Calculated properties

compound  symmetry  system  theory  remark  result  lab value
AlB2-type YB₂  #191  -1% biaxial strain parallel to (0001)  DFT-PBE  -  V/N 12 Å^3/atom  unstrained YB2 (P6/mmm): volume 12.12 Å³/atom (diffraction)
KPd₂As₂  #123  -  DFT-PBE  -  C33 43.76 GPa; C44 31.86 GPa; ν_VRH 0.292; longitudinal sound velocity vl (polycrystalline) 3.261 km/s; shear sound speed (polycrystalline) 1.766 km/s; θD from elastic constants 212.5 K  -
hexagonal-diamond Ge  #194  -  DFT-r2SCAN  -  minimum optical phonon frequency ω_min at the Γ point (imaginary modes negative) 56.69 cm⁻¹  -
ZnCl₂  #166  -  HSE06@PBE  -  calculated VBM–CBM gap 5.7 eV  -
Ba₆Y₂Cr₄O₁₅  #5  -  PBE+U  -  V/N 16 Å^3/atom  -
NiSi  #59  -  DFT-PBEsol  without LO-TO splitting  ω_max(Γ) 418 cm⁻¹  NiSi (Pnma): highest zone-centre phonon 398 cm⁻¹ (film, Raman scattering at room temperature)
TlPbI₃  #221  -  PBE+D3  -  harmonic average of the effective mass of holes over crystal directions 0.106 m₀  -
VNbCSi  #160  -1.5% biaxial strain parallel to (0001)  DFT-PBE  -  V/N 13 Å^3/atom  -
GaAlAs2  P3m1  -  GFN1-xTB (tight binding)  -  V/N 23 Å^3/atom  -
CdZnC₄N₄S₄  #82  -1.2% axial strain in the [001] direction  DFT-PBE  -  harmonic average of the effective mass of holes over crystal directions 4.149 m₀  -
MgCd₃S₂Se₂  #38  -1.2% biaxial strain parallel to (010)  revPBE+D3(BJ)  -  harmonic average of the effective mass of holes over crystal directions 0.330 m₀  -
YScInN₃  #63  -  DFT-PBE  doubtful: it includes the strain energy of another functional's geometry  energy relative to the I4mm ordering -4.162 meV atom⁻¹  -
AlGa₄BN₆  #156  -  MACE-MPA-0 (machine-learned potential)  without LO-TO splitting  ω_max(Γ) 986 cm⁻¹  -
ZrTi₂N₃  #10  -1.2% axial strain in the [010] direction  DFT-PBEsol  -  D(E) averaged from about 0.4 eV below to about 0.4 eV above EF 0.397 states/eV per atom; ΔE vs. the undeformed cell 1.993 meV atom⁻¹; σ (uniaxial, tension positive) -4.996 GPa  -
ordered CdTe₀.₇₅Se₀.₂₅  #160  -  DFT-PBEsol  -  calculated VBM–CBM gap 0.0 eV  -
ordered InBr₀.₅I₀.₅  #8  -1% biaxial strain parallel to (001)  PET-OMAD-S (machine-learned potential)  -  V/N 32 Å^3/atom  -
Mg₂CdZnO₄  #123  -1.5% biaxial strain parallel to (001)  DFT-PBEsol  without LO-TO splitting  ω_max(Γ) 587 cm⁻¹  -
ordered NaCl₀.₇₅Br₀.₂₅  #123  -  DFT-PBEsol  -  V/N 22 Å^3/atom  -
thiogallate-type CdAl₂S₄  -  -1.2% biaxial strain parallel to (110)  DFT-PBEsol  -  V/N 22 Å^3/atom  unstrained CdAl2S4 (I-4): volume 22.82 Å³/atom (diffraction)
Ga3AsSb2  P3m1  -  r2SCAN+D3(BJ)-ATM  -  V/N 26 Å^3/atom  -
Ga₂AlSb₃  #156  ordering with P3m1 symmetry, 33% of pairs unlike  LAK  -  calculated VBM–CBM gap 0.5 eV  -
MoTeC₂Se₂  #10  -  DFT (LDA)  -  V/N 20 Å^3/atom  -
Ti₃WSi₈  #38  -  DFT-PBE  doubtful: it includes the strain energy of another functional's geometry  ΔHf -0.3 eV atom⁻¹  -
LuTaO₄  #65  -  SevenNet-l3i5 (machine-learned potential)  -  bulk modulus B 185 GPa  -
FeRhGe  #189  -  WC  doubtful: it includes the strain energy of another functional's geometry  ΔHf -0.2 eV atom⁻¹  -
NbNi9Al2  P4/mmm  +0.75% uniaxial strain along [100]  PET-MAD-S 1.6 (machine-learned potential)  -  ΔE vs. the undeformed cell 0.392 meV atom⁻¹; σ (uniaxial, tension positive) 1.459 GPa  -
TiCrAlC  #164  ordering with P3m1 symmetry, 17% of pairs unlike  DFT (LDA)  -  D(E) averaged from about 0.4 eV below to about 0.4 eV above EF 0.691 states/eV per atom  -
Ga₂AlAs₃  #44  -  PET-OMat-S (machine-learned potential)  -  bulk modulus B 62 GPa  -
1T-HfS2  P-3m1  +2% uniaxial strain along [1-100], other dimensions held  DFT (LDA)  -  harmonic average of the effective mass of holes over crystal directions 0.649 m₀  -
InAlO₃  #167  -  HSE06@PBE  -  calculated VBM–CBM gap 3.7 eV  -
BaPd₅  #191  -  DFT-r2SCAN  -  D(E) averaged from about 0.2 eV below to about 0.2 eV above EF 0.900 states/eV per atom  -
Au₂PdIn  #47  -  DFT-PBEsol  doubtful: the k-mesh, or the interpolation on it, may be too coarse  unit-cell parameter b 4.075 angstrom; unit cell dimension c 4.143 angstrom  -